Computed values

Q: What does r²SCAN give for triclinic Ca2Hf3Ta2O13 (#1)?
A: The cell volume per atom is 12 Å^3/atom.

Q: What does r²SCAN give for tetragonal Sr2CuTiO5 (#123)?
A: The ρ_calc is 5.30 g/cm^3, the energy relative to the most stable decomposition products is 32 meV per atom and the E_coh per atom is 5.68 eV/atom.

Q: What does PBE give for B2 RhIn?
A: The ΔH_f is -0.4 eV/atom.

Q: What does r2SCAN+rVV10 give for orthorhombic WMoO6 (#26)?
A: The total magnetic moment per atom is 0.0 μB per atom.

Q: What does PBE give for monoclinic VRu2Si2 (#12)?
A: The ΔH_f is -0.4 eV/atom.

Task: estimate the PBE result for YB3C3 (Pm-3n).
Answer: ΔH_f -0.1 eV/atom

Task: estimate the PBE+U result for inverse spinel nickel ferrite (#74).
Answer: cell volume per atom 11 Å^3/atom

Task: estimate the r2SCAN+rVV10 result for Ca2Pb6Sn11O30 (R-3).
Answer: cell volume per atom 16 Å^3/atom

Q: What does r2SCAN+U give for tetragonal K3Mn2Sc2F13 (#139)?
A: The total magnetic moment per atom is 0.0 μB per atom.

Task: estimate the r²SCAN result for tetragonal strontium molybdate (#141).
Answer: ρ_calc 4.09 g/cm^3, energy relative to the most stable decomposition products 39 meV per atom and E_coh per atom 5.86 eV/atom
Experimentally, SrMoO4 (scheelite, I41/a) has a density of 4.662 g/cm³.

Q: What does HSE06 give for monoclinic magnesium dimolybdate (#5)?
A: The calculated band gap is 5.7 eV.

Task: estimate the r²SCAN result for tetragonal Cs4PdPb4 (#82).
Answer: total magnetic moment per atom 0.0 μB per atom

Q: What does r²SCAN give for tetragonal Nb5TcSi2 (#140)?
A: The ΔH_f is -0.4 eV/atom.

Q: What does r²SCAN give for orthorhombic K2InCl3 (#65)?
A: The high-frequency dielectric constant ε_∞ (r2SCAN) is 3.49.

Task: estimate the optB86b-vdW result for rhombohedral Rb3Cl2 (#166).
Answer: depth of the highest occupied state below the vacuum level in an isolated layer 2.75 eV, vacuum level offset ΔE_vac between the two sides of an isolated layer 0.00 eV, calculated bandgap difference ΔE_g (isolated layer minus bulk crystal) 0.00 eV, areal magnetization of an isolated monolayer 0 μB per nm² and layer exfoliation energy 22.5 meV Å⁻²

Q: What does PBE give for Nb7S12 (Pm)?
A: The ρ_calc is 4.85 g/cm^3, the energy relative to the most stable decomposition products is -3 meV per atom, the E_coh per atom is 5.66 eV/atom and the total density of states (TDOS) at E_F is 0.30 per eV per atom.

Q: What does r²SCAN give for Ac12Ni2Sn3 (I4/mmm)?
A: The ρ_calc is 8.48 g/cm^3, the energy relative to the most stable decomposition products is 105 meV per atom, the E_coh per atom is 3.92 eV/atom and the total density of states (TDOS) at E_F is 0.94 per eV per atom.

Q: What does PBE give for orthorhombic Be(HF2)F (#19)?
A: The cell volume per atom is 15 Å^3/atom.

Q: What does PBE give for GeP3 (R-3m)?
A: The cell volume per atom is 18 Å^3/atom.
Experiment gives it a volume of 17.81 Å³/atom (diffraction).

Task: estimate the r2SCAN+rVV10 result for CuNi(CN)4 (Cmcm).
Answer: cell volume per atom 14 Å^3/atom

Task: estimate the r²SCAN result for monoclinic hafnium molybdate (#15).
Answer: cell volume per atom 13 Å^3/atom

Task: estimate the HSE06 result for MnCN2 (P63/mmc).
Answer: largest local moment 4.28 Bohr magnetons, net magnetization 0.00 T and energy by which FM order is favored over the best competing order -68 meV per magnetic atom

Task: estimate the r²SCAN result for cubic BaSrBiTaO6 (#216).
Answer: total magnetic moment per atom 0.0 μB per atom

Q: What does r²SCAN give for trigonal V2W (#164)?
A: The calculated band gap is 0.0 eV.